First-principles data

Formula, Symmetry, Case, Functional, Remark, Result, observed
Zn2HfGeO6, R3, -, r²SCAN, -, cell volume per atom 10.6 Å3/atom, -
WReS2Te2, Cm, at 6 GPa, BEEF-vdW, -, cell volume per atom 20.2 Å3/atom, -
Ti3TaC3, Cmcm, -, GGA-PBEsol, -, wavenumber of the lowest-lying optical phonon at the Brillouin zone centre (negative if imaginary) 129.8 cm⁻¹, -
Sr2Pd2Al, Fdd2, +2% biaxial strain in the (001) plane, r²SCAN, -, a-axis length 10.62 Å; lattice parameter b 16.01 Å; cell length c 5.942 Å; ρ_calc 5.455 g cm⁻³; average nearest-neighbor distance 2.805 Å; smallest first-neighbour distance of palladium 2.581 Å, "Sr2Pd2Al (Fdd2): a = 10.415, b = 15.582, c = 6.044 Å (293 K, diffraction, on the paper's own axes)"
LaAuO2, Pnnm, +1% biaxial strain in the (010) plane, MN12-SX, -, computed direct band gap 3.521 eV, -
Al3PAs2, P-3m1, -, vdW-DF, -, cell volume per atom 19.0 Å3/atom, -
TiVS4, P-3m1, -, r²SCAN+D3(BJ)-ATM, -, computed E_gap 0.00 eV, -
SiSb4S7, P-3m1, -, PET-MAD-S 1.6 (machine-learned potential), doubtful: it includes the strain energy of another functional's geometry, formation energy -0.19 eV atom⁻¹, -
AgCo7, P-6m2, -, PBEsol+DMFT, -, computed E_gap 0.00 eV, -
Hf2PdNiSi4, Pm, -, r²SCAN, -, cell volume per atom 15.5 Å3/atom, -
SrTaBr7, P21/m, -, TASK, "doubtful: the cells may differ in a second way, such as a distortion that only some of them made, so their differences needn't come from the stated change", computed direct band gap 1.818 eV, -
Au3Sn, Pmmn, -, r²SCAN, -, mean density of states in a window of roughly ±0.2 eV centred on EF 0.234 states/eV per atom, -